DFT results

| Crystal | Symmetry | System | experimental value | Functional | Remark | Result |
|---|---|---|---|---|---|---|
| 4H-GeC | - | started as P63mc (form 2) | - | LDA (VWN) | doubtful: it includes the strain energy of another functional's geometry | energy relative to the P3m1 structure -0.72 meV/atom |
| orthorhombic GaInNSb | P2221, no. 17 | - | - | PBE | - | formation energy 0.22 eV/atom |
| monoclinic ordered Zr0.25Ti0.75N | C2/m, no. 12 | +2% biaxial strain in the (010) plane | - | GFN1-xTB (tight binding) | - | energy relative to the unstrained cell 10.33 meV/atom; mean in-plane stress, positive in tension 8.385 GPa |
| HfRhGe | P-62m | - | - | LAK | - | density of states within about 0.2 eV of the Fermi level 0.550 states/eV per atom |
| orthorhombic ordered Hf0.5Ti0.5NCl | Pmm2, no. 25 | - | - | SevenNet-0+D3(BJ) (machine-learned potential) | - | lowest optical phonon at the zone centre (negative if imaginary) 49.14 cm⁻¹ |
| Cd2HgZn2S5 | Cm | - | - | Stillinger-Weber (force field) | - | shear modulus (Hill average) 32.50 GPa; Young's modulus (Hill average) 84.93 GPa |
| FeCo6Pt | P4/mmm | - | - | PET-OMat-S (machine-learned potential) | - | volume 11.6 Å³/atom |
| monoclinic TlGeBrI2 | Cm, no. 8 | - | - | GW (G₀W₀@PBE) | - | calculated band gap 1.21 eV |
| cubic MoZnSr2O6 | Fm-3m, no. 225 | +2.25% biaxial strain in the (110) plane | - | PBEsol | - | energy relative to the unstrained cell 9.183 meV/atom; mean in-plane stress, positive in tension 5.334 GPa |
| tetragonal VMnLa2O6 | P4/mmm, no. 123 | - | - | MACE-MPA-0 (machine-learned potential) | without LO-TO splitting | highest zone-center phonon 575 cm-1 |
| Re3FeSi4 | R3 | - | - | revPBE | - | density of states within about 0.2 eV of the Fermi level 0.583 states/eV per atom |
| MgZn3O4 | Cm | +1% uniaxial strain along [001], other dimensions held | Mg0.25Zn0.75O (alloy, wurtzite, P63mc): band gap 3.8 eV (film, 300 K, optical absorption) | HSE06@PBE | - | calculated smallest direct gap 3.088 eV |
| α-Co | P63/mmc, no. 194 | - | bulk modulus 190 GPa (single crystal, from ultrasonic elastic constants) | LDA | - | bulk modulus 265 GPa |
| rhombohedral SnBaCe2O6 | R3, no. 146 | - | - | MACE-MPA-0+D3(BJ) (machine-learned potential) | - | volume 17.1 Å³/atom |
| W2S3Se | P3m1 | - | - | LDA | - | calculated band gap 0.75 eV |
| cubic ZrRbCsCl6 | F-43m, no. 216 | +1.6% uniaxial strain along [110] | - | PBE | doubtful | hole mass (harmonic mean over directions) 2.173 m_e |
| lithium niobite (NbLiO2) | - | - | volume 9.66 Å³/atom (diffraction) | PBEsol | - | volume 9.4 Å³/atom |
| orthorhombic NbTa2HfO8 | Imm2, no. 44 | - | - | PBE | - | formation energy -2.79 eV/atom |
| Ca4GeBr4 | P-43m | - | - | PET-OMat-S (machine-learned potential) | - | lowest optical phonon at the zone centre (negative if imaginary) 45.42 cm⁻¹ |
| tetragonal ordered Sn0.2Si0.3Ge0.5 | I-4m2, no. 119 | - | - | MACE-MPA-0 (machine-learned potential) | - | shear modulus (Hill average) 26.08 GPa; Young's modulus (Hill average) 68.52 GPa; elastic constant C11 99.56 GPa; elastic constant C12 35.58 GPa; elastic constant C13 49.03 GPa; elastic constant C33 84.59 GPa |
| PbSi3C3Sn | P3m1 | - | - | LDA | doubtful: it includes the strain energy of another functional's geometry | formation energy 0.00 eV/atom |
| cubic SbRb3 | Fm-3m | - | band gap 1.0 eV (cubic, Li3Bi type, p-type) | LDA | - | calculated smallest direct gap 0.460 eV |
| orthorhombic NbHf2Sc | Pmm2, no. 25 | +0.75% biaxial strain in the (001) plane | - | PBE | - | lattice constant a 3.141 Å; lattice constant b 5.026 Å; lattice constant c 5.505 Å; density 9.454 g/cm³; mean distance to the nearest neighbour 3.066 Å; shortest distance from Hf to its first shell of neighbours 3.040 Å |
| tetragonal Ag2MgSiSe4 | I-4, no. 82 | - | - | MACE-MPA-0 (machine-learned potential) | - | elastic constant C44 15.44 GPa; Poisson's ratio (Hill average) 0.374; longitudinal speed of sound in a polycrystal 3.702 km/s; transverse speed of sound in a polycrystal 1.660 km/s; elastic Debye temperature 188.5 K |
| orthorhombic Co3Ru3Ta2 | Pmmm, no. 47 | - | - | PET-OMat-S (machine-learned potential) | - | bulk modulus 241 GPa |
| Li2Ag | P6/mmm | on the lattice of Li2Pd | - | PBE | - | calculated band gap 0.00 eV |
| rhombohedral ordered AgTa0.5Nb0.5O3 | R3, no. 146 | at 6 GPa | - | PET-OMAD-S (machine-learned potential) | - | volume 11.6 Å³/atom |
| orthorhombic NiPtCoMn | Pmmm, no. 47 | +4.5% biaxial strain in the (001) plane | - | PET-OMat-S (machine-learned potential) | - | energy relative to the unstrained cell 30.70 meV/atom; mean in-plane stress, positive in tension 7.629 GPa |
| zinc blende Si0.5Ge0.5 | F-43m, no. 216 | +5.4% shear strain between [110] and [001] | - | r2SCAN | - | static dielectric constant 13.2 |
| Sr3NiIrO6 | R-3c | - | - | CHGNet 0.3.0 (machine-learned potential) | - | volume 13.8 Å³/atom |
| hexagonal WO3 | P6/mmm | -1% uniaxial strain along [11-20] | unstrained WO3 (P21/c): density 7.27 g/cm³; unstrained WO3 (P6/mmm): a = 7.298, c = 3.899 Å (diffraction) | PBE | - | lattice constant c 3.836 Å; density 6.297 g/cm³; mean distance to the nearest neighbour 1.914 Å; shortest distance from W to its first shell of neighbours 1.906 Å; longest distance from W to its first shell of neighbours 1.920 Å; mean transverse strain 0.137 % |
| cubic NiSb | Fm-3m, no. 225 | - | NiSb (P63/mmc): volume 17.28 Å³/atom (diffraction) | PBE | - | volume 18.2 Å³/atom |